Simulation summary

When Hf3ZrTi2Au3Cu3 [Cmm2] is calculated with HISS, the calculated E_gap is 0.0 eV.
When TaNbN [P4/nmm] is calculated with DFT (r2SCAN), the formation energy from the elements is -0.8 eV atom⁻¹.
We ran DFT-PBEsol on Os3As2 [P-3m1] (+1.5% shear strain between [0001] and [11-20]) and found that its lowest optical-branch frequency at the BZ center (negative for an imaginary mode) is 89.74 cm^-1.
We ran DFT-PBEsol on V4PdPt [P2/m] and found that its V/N is 14 A^3/atom.
When Hf2ZrCN [R3m] is calculated with optB86b-vdW, the density of states within about 0.2 eV of the Fermi energy is 0.671 states/eV per atom.
When Ag2SiSe3 [Imm2] is calculated with AM05 (remark: doubtful: it includes the strain energy of another functional's geometry), the formation energy from the elements is -0.2 eV atom⁻¹.
When PtCuGa [P63/mmc] is calculated with MACE-MPA-0 (machine-learned potential), the K_0 is 170 GPa.
When W2CSi [Imm2] is calculated with PET-MAD-S 1.6 (machine-learned potential), the G_H is 156.8 GPa, the polycrystalline Young's modulus (Hill) is 394.2 GPa, the Voigt-Reuss-Hill Poisson ratio ν_VRH is 0.257, the speed of sound (longitudinal, polycrystalline) is 6.012 km/s, the v_t (polycrystal) is 3.437 km/s and the Debye temperature from elastic constants is 486.6 K.
We ran SCAN on TaNbAsBi [Pmm2] and found that its calculated E_gap is 0.0 eV.
We ran DFT-PBEsol on La2RhGa [P4/mmm] and found that its c-axis resistivity scaling figure of merit (ρ_0λ) is 10.56 10⁻¹⁶ Ω m².
When ordered Cd1.5Hg0.5MnTe3 [P3m1] is calculated with DFT (r2SCAN) (remark: not the ground state), the lowest optical-branch frequency at the BZ center (negative for an imaginary mode) is 16.75 cm^-1.
When Nb4B2SnTe [P-6m2] is calculated with DFT-PBEsol (remark: without LO-TO splitting), the highest-frequency Γ mode without LO–TO splitting is 637 cm^-1.
When Cs2PdO2 [Cmc21] is calculated with hybrid DFT (HSE06), the electron effective mass m* is 0.85 m_0.
We ran HSE06+D3(BJ) on LaY3O4Br2I2 [I4mm] and found that its K_0 is 43 GPa.
When Ba2LaZrO6 [C2/m] (at 12 GPa) is calculated with hybrid DFT (HSE06), the V/N is 15 A^3/atom.
We ran DFT (LDA) on TiCr2 [Fd-3m] (+1% uniaxial strain along [111]) and found that its V/N is 13 A^3/atom. In the lab, unstrained TiCr2 (P63/mmc) shows a volume of 14.05 Å³/atom (diffraction).
We ran DFT (r2SCAN) on Ni2AuAg [Fm-3m] (remark: without LO-TO splitting) and found that its highest-frequency Γ mode without LO–TO splitting is 211 cm^-1.
We ran DFT (r2SCAN) on CrMn2Ni [Fm-3m] (+3.6% biaxial strain in the (001) plane, other dimensions held) and found that its lowest optical-branch frequency at the BZ center (negative for an imaginary mode) is 146.4 cm^-1.
We ran hybrid DFT (HSE06) on NaScOsH6 [F-43m] and found that its electron effective mass m* is 0.93 m_0.
We ran DFT (r2SCAN) on RbIn2ClBr2 [I4/mmm] and found that its mass per unit volume is 3.885 g/cm3, its mean NN distance is 3.270 Å, its lattice parameter a is 4.674 Å, its c lattice constant is 19.97 Å and its Rb-site bond length averaged over the 6 nearest neighbours is 3.353 Å.
We ran r2SCAN+SOC on L12 FePt3 [Pm-3m] (remark: not the ground state) and found that its net magnetization is 1.2 μ_B/atom. As measured, FePt3 (disordered, Fm-3m) has a saturation moment per atom of 1 μB (disordered by plastic deformation, 24.9 at.% Fe).
We ran DFT (r2SCAN) on TiMoGe2Si2 [Amm2] and found that its calculated E_gap is 0.0 eV.
When wurtzite ZnTe [P63mc] is calculated with DFT (r2SCAN), the directionally averaged lattice thermal conductivity κ_L at 300 K is 17.16 W/mK, the lattice thermal conductivity κ_⊥ (normal to c) at 300 K is 16.91 W/mK, the κ_ph ∥ c at 300 K is 17.64 W/mK and the directionally averaged lattice thermal conductivity at 300 K without isotope scattering is 17.80 W/mK. Measurements on ZnTe (F-43m) find a thermal conductivity of 0.18 W/(cm K) (300 K, lattice part).
We ran DFT (r2SCAN) on CaPtAsN [P4/nmm] and found that its density of states within about 0.2 eV of the Fermi energy is 0.437 states/eV per atom.
We ran r2SCAN+rVV10 on TaOs2In [Fm-3m] and found that its formation energy from the elements is -0.2 eV atom⁻¹.
We ran HSEsol on Sn4CO [P2/m] and found that its lowest optical-branch frequency at the BZ center (negative for an imaginary mode) is -184.6 cm^-1.
We ran hybrid DFT (HSE06) on Bi4Se3O4 [Amm2] (-2.4% biaxial strain in the (010) plane) and found that its calculated E_gap is 1.2 eV.
When BaSrPt [I4mm] is calculated with hybrid DFT (HSE06), the K_0 is 24 GPa.
We ran PET-OMAD-S+D3(BJ) (machine-learned potential) on Cd3STe2 [Imm2] (-3% biaxial strain in the (001) plane) and found that its lowest optical-branch frequency at the BZ center (negative for an imaginary mode) is 26.28 cm^-1.
When TiPdNiGa [F-43m] is calculated with MACE-MPA-0 (machine-learned potential) (remark: without LO-TO splitting), the highest-frequency Γ mode without LO–TO splitting is 187 cm^-1.
We ran hybrid DFT (HSE06) on Cu2Al [I4/mmm] and found that its calculated E_gap is 0.0 eV.
We ran SCAN on BaNiCuSi [P-6m2] (remark: doubtful: it includes the strain energy of another functional's geometry) and found that its formation energy from the elements is -0.4 eV atom⁻¹.